First-principles data

* PbSiGe2 (P-4m2, no. 115): DFT (PBE) Hill-averaged shear modulus G_H 28.76 GPa, Hill-averaged Young's modulus 72.21 GPa, elastic stiffness constant C11 91.23 GPa, elastic stiffness constant C12 24.38 GPa, elastic stiffness constant C13 33.66 GPa, elastic stiffness constant C33 76.86 GPa
* MgSc2ZrO6 (P21/c, no. 14): MACE-MPA-0 (machine-learned potential) Hill-averaged shear modulus G_H 77.38 GPa, Hill-averaged Young's modulus 198.5 GPa
* α-quartz SiO2: non-SCC DFTB (tight binding) Hill-averaged shear modulus G_H 34.84 GPa, Hill-averaged Young's modulus 70.77 GPa, energy difference ΔE with respect to the C2221 phase -6.42 meV per atom [observed: shear modulus = 44.1 GPa (single crystal, Hill average of measured single-crystal constants), Young's modulus = 76 GPa (quartz, single crystal, whisker, tensile along whisker axis)]
* cubic perovskite PbSnO3, at 5 GPa: revTPSS Hill-averaged shear modulus G_H 95.60 GPa, Hill-averaged Young's modulus 245.8 GPa, elastic stiffness constant C11 348.4 GPa, elastic stiffness constant C12 112.7 GPa, elastic stiffness constant C44 83.08 GPa
* Mg2Cd3Co3O8 (Pm, no. 6): SevenNet-l3i5 (machine-learned potential) (remark: not the ground state) Hill-averaged shear modulus G_H 24.50 GPa, Hill-averaged Young's modulus 67.77 GPa, ν_H 0.383, longitudinal acoustic velocity (polycrystalline average) 5.025 km/s, v_t (polycrystal) 2.187 km/s, Debye temperature derived from elastic moduli 305.2 K
* InGaAlAs3 (Cm, no. 8): PET-OMat-S+D3(BJ) (machine-learned potential) Hill-averaged shear modulus G_H 32.32 GPa, Hill-averaged Young's modulus 82.85 GPa
* CaZrAg2Pb2 (P-62m, no. 189): PET-MAD-S 1.6 (machine-learned potential) Hill-averaged shear modulus G_H 24.70 GPa, Hill-averaged Young's modulus 66.14 GPa, elastic stiffness constant C11 93.16 GPa, elastic stiffness constant C12 46.71 GPa, elastic stiffness constant C13 61.15 GPa, elastic stiffness constant C33 93.71 GPa
* ordered Zr0.5Ti0.5NCl (Pmm2, no. 25): PBE+D3(BJ) Hill-averaged shear modulus G_H 32.54 GPa, Hill-averaged Young's modulus 78.38 GPa, ν_H 0.204
* ordered In0.5Al0.5As (P-4m2, no. 115), fixed InAlP2 cell: DFT (PBEsol) Hill-averaged shear modulus G_H 29.23 GPa, Hill-averaged Young's modulus 80.00 GPa, elastic stiffness constant C11 151.2 GPa, elastic stiffness constant C12 66.27 GPa, elastic stiffness constant C13 88.53 GPa
* PbSrSn2O6 (Fm-3m): MACE-MPA-0 (machine-learned potential) Hill-averaged shear modulus G_H 78.87 GPa, Hill-averaged Young's modulus 197.6 GPa, energy difference ΔE with respect to the I-42m phase 33.95 meV per atom
* TlBr (Fm-3m), on the lattice of TlI: DFT (PBEsol) Hill-averaged shear modulus G_H 5.53 GPa, Hill-averaged Young's modulus 13.81 GPa, elastic stiffness constant C11 18.70 GPa, elastic stiffness constant C12 4.44 GPa, elastic stiffness constant C44 4.66 GPa [observed: unstrained TlBr (Pm-3m): shear modulus = 8.9 GPa, Young's modulus = 24 GPa]
* YCd4BiO4 (P4/mmm, no. 123): DFT (PBE) Hill-averaged shear modulus G_H 20.85 GPa, Hill-averaged Young's modulus 56.85 GPa, elastic stiffness constant C11 99.55 GPa, elastic stiffness constant C12 81.12 GPa, elastic stiffness constant C13 46.05 GPa, elastic stiffness constant C33 89.63 GPa
* MnFe2Ni9 (P4/mmm, no. 123): PET-OMat-S (machine-learned potential) Hill-averaged shear modulus G_H 93.90 GPa, Hill-averaged Young's modulus 237.4 GPa, elastic stiffness constant C11 241.7 GPa, elastic stiffness constant C12 129.6 GPa, elastic stiffness constant C13 131.4 GPa, elastic stiffness constant C33 241.8 GPa
* PbGeSiN4 (Pm, no. 6): PET-OMAD-S+D3(BJ) (machine-learned potential) Hill-averaged shear modulus G_H 58.10 GPa, Hill-averaged Young's modulus 153.9 GPa, ν_H 0.324, longitudinal acoustic velocity (polycrystalline average) 5.708 km/s, v_t (polycrystal) 2.912 km/s, Debye temperature derived from elastic moduli 417.4 K
* In2GaSb3 (I-4m2, no. 119): PBEsol+D3 (remark: doubtful) Hill-averaged shear modulus G_H 21.38 GPa, Hill-averaged Young's modulus 55.88 GPa, elastic stiffness constant C11 78.75 GPa, elastic stiffness constant C12 28.21 GPa, elastic stiffness constant C13 37.69 GPa, elastic stiffness constant C33 69.70 GPa
* HfPtS4 (P2/m): SevenNet-0+D3(BJ) (machine-learned potential) Hill-averaged shear modulus G_H 15.97 GPa, Hill-averaged Young's modulus 43.60 GPa, ν_H 0.365